DFT results

formula; symmetry; case; functional; remark; cell volume per atom [A^3/atom]; experiment
fcc V; -; -; LDA; -; 13.0; V (Im-3m): volume = 13.82 Å³/atom (diffraction)
ZnV2O4; I41/amd; -; PBEsol; -; 10.3; ZnV2O4 (Fd-3m): volume = 10.62 Å³/atom (diffraction)
CsAgRuCl6; P312; -; MACE-MPA-0 (machine-learned potential); -; 34.6; -
TiAu₄; I4/m, #87; ε_[110] = -3%, uniaxial; EAM (force field); -; 17.4; -
MgHfPb₂O₆; F4̄3m, #216; -; r2SCAN; -; 14.2; -
ordered MoSn₀.₅Si₀.₅; R3m, #160; -; r2SCAN; -; 16.7; -
Ga₂Se₂Te; I4₁md, #109; -; PBEsol; -; 28.3; volume = 28.26 Å³/atom (diffraction)
Ti₃STe₅; P3m1, #156; -; rev-vdW-DF2; -; 25.4; -
PdTe₂; Pa3̄, #205; at 4 GPa; WC; -; 22.7; PdTe2 (P-3m1) at ambient pressure: volume = 23.90 Å³/atom (113 K, diffraction)
Ga₃AlNP₃; Amm2, #38; -; GFN1-xTB (tight binding); -; 19.9; -
inverse perovskite Sc₃InN; -; -; LDA; -; 16.8; volume = 17.60 Å³/atom (diffraction)
rhombohedral Bi; R-3m; +1% biaxial strain in the (10-10) plane; r2SCAN; -; 37.1; unstrained Bi (R-3m): volume = 35.38 Å³/atom (diffraction)
Cs2Sb2TeSe3; P1; -; r2SCAN; -; 43.0; -
Ag₂S₃; R3̄m, #166; -; HSE06+D3(BJ); -; 16.8; -
Hf₅Al₂N₃; R3̄m, #166; ε_[112̄0] = -0.5%, uniaxial; r2SCAN; -; 14.8; -
T′-type La₃Ni₂O₆; -; -; HSE06; -; 13.7; volume = 13.83 Å³/atom (298 K, diffraction)
ZrTi2VC4; C2/m; -2.4% biaxial strain in the (001) plane; GFN1-xTB (tight binding); -; 9.5; -
WPSe5; C2/c; -; PET-MAD-S 1.6 (machine-learned potential); -; 24.7; -
NiAg₆; R3̄m, #166; -; PBEsol; -; 15.8; -
Hf4MgN2Se; P-6m2; -; MS0; -; 16.0; -
As₄Te₃; R3̄m, #166; -; rev-vdW-DF2; -; 26.1; -
Ni₃N; P6₃22, #182; ε_[11̄00] = +1%, uniaxial; r2SCAN; -; 9.6; -
AlAsSiS; P3m1, #156; under biaxial strain of -0.5% in the (0001) plane; PET-OMAD-S+D3(BJ) (machine-learned potential); doubtful: it relaxed to a cell whose proportions differ from the given one's by over 8%; 20.5; -
BaMg₂P₂O₈; P3̄, #147; under biaxial strain of -3% in the (0001) plane; r2SCAN; -; 14.8; -